Simulation summary

[DFT (LDA)] In4PBi3 (Amm2, orthorhombic), +0.5% uniaxial strain along [010]: volume per atom = 26 Å^3/atom
[DFT (PBE)] tetragonal perovskite lead titanate, +0.5% biaxial strain in the (001) plane: volume per atom = 14 Å^3/atom; vs observed: unstrained PbTiO3 (P4mm): volume 12.67 Å³/atom (158 K, diffraction)
[DFT (PBEsol)] GeSnS4 (I-4, tetragonal): volume per atom = 25 Å^3/atom
[DFT (LDA)] Ge2CSe6 (C222, orthorhombic), at 1.5 GPa: volume per atom = 28 Å^3/atom
[DFT (PBEsol)] Ge2SSe (R-3m, rhombohedral), at 1 GPa: volume per atom = 20 Å^3/atom
[DFT (PBE)] MoCoAl10 (R-3, rhombohedral): volume per atom = 15 Å^3/atom
[PET-MAD-S 1.6+D3(BJ) (machine-learned potential)] InAlO3 (Cc, monoclinic): volume per atom = 15 Å^3/atom
[MACE-MPA-0+D3(BJ) (machine-learned potential)] Sn4Se5S3 (Cm, monoclinic), +1.5% uniaxial strain along [001]: volume per atom = 25 Å^3/atom
[CHGNet 0.3.0 (machine-learned potential)] HfGe (F-43m, cubic): volume per atom = 29 Å^3/atom
[GFN1-xTB (tight binding)] In4GaAlN6 (P3m1, trigonal), +1% uniaxial strain along [11-20]: volume per atom = 16 Å^3/atom
[DFT (PBE)] Pt3Zn3SnSb (Pmm2, orthorhombic), -0.75% biaxial strain in the (100) plane: volume per atom = 17 Å^3/atom
[DFT (LDA)] BiGe2SbTe5 (P3m1, trigonal): volume per atom = 29 Å^3/atom
[DFT (PBEsol)] PdPtTe2 (P-3m1, trigonal), at 2 GPa: volume per atom = 21 Å^3/atom
[DFT (PBE)] LaLuTa2O8 (C2): volume per atom = 13 Å^3/atom
[DFT (PBE)] Ti2N2O (Cmc2_1, orthorhombic): volume per atom = 17 Å^3/atom
[DFT (PBE)] anatase titanium dioxide (I4_1/amd, tetragonal), +1.5% biaxial strain in the (001) plane: volume per atom = 12 Å^3/atom; vs observed: unstrained TiO2 (I41/amd): volume 11.37 Å³/atom (298 K, diffraction)
[DFT (PBEsol)] Sc5AlIn2N8 (P2, monoclinic), -1.5% biaxial strain in the (001) plane: volume per atom = 11 Å^3/atom
[EAM (force field)] W3Mo2 (I4/mmm, tetragonal): volume per atom = 16 Å^3/atom
[DFT (PBEsol)] Cs3TaNb2O9 (P4mm, tetragonal): volume per atom = 18 Å^3/atom
[DFT (LDA)] HfNbV2S8 (P2/m, monoclinic): volume per atom = 17 Å^3/atom
[PET-OMAD-S (machine-learned potential)] TaNbSb2 (P1), P1 order with 56% unlike pairs: volume per atom = 21 Å^3/atom
[PET-OMAD-S+D3(BJ) (machine-learned potential)] BiSb5Te6 (P3m1), +1% uniaxial strain along [11-20]: volume per atom = 30 Å^3/atom
[DFT (PBEsol)] strontium aluminum niobate (Sr2AlNbO6) (P4/mmm, tetragonal), -3% biaxial strain in the (100) plane: volume per atom = 11 Å^3/atom
[SevenNet-l3i5 (machine-learned potential)] Cs2Zn3ZrF12 (R-3m, rhombohedral), +1.2% biaxial strain in the (0001) plane: volume per atom = 18 Å^3/atom
[DFT (PBE)] Cd2Mn2PAs (P4mm, tetragonal): volume per atom = 18 Å^3/atom
[DFT (LDA)] Co6ZnGeC2 (P4/mmm, tetragonal), -1.6% biaxial strain in the (001) plane: volume per atom = 10 Å^3/atom
[PBE+U] Fe5CdO8 (I-4m2, tetragonal): volume per atom = 12 Å^3/atom
[DFT (PBE)] CdCuO2 (R3m), +1% uniaxial strain along [0001]: volume per atom = 14 Å^3/atom
[PET-OMat-S (machine-learned potential)] LaCo2Ge2 (I4/mmm, tetragonal): volume per atom = 17 Å^3/atom
[MACE-MPA-0 (machine-learned potential)] In3Na5O4 (Pmm2), -1% uniaxial strain along [010]: volume per atom = 18 Å^3/atom
[PET-OMAD-S (machine-learned potential)] cubic spinel germanium nitride: volume per atom = 10 Å^3/atom
[DFT (PBEsol)] CaCu5-type LaCo5, -1.2% biaxial strain in the (11-20) plane: volume per atom = 14 Å^3/atom; vs observed: unstrained LaCo5 (P6/mmm): volume 14.96 Å³/atom (diffraction)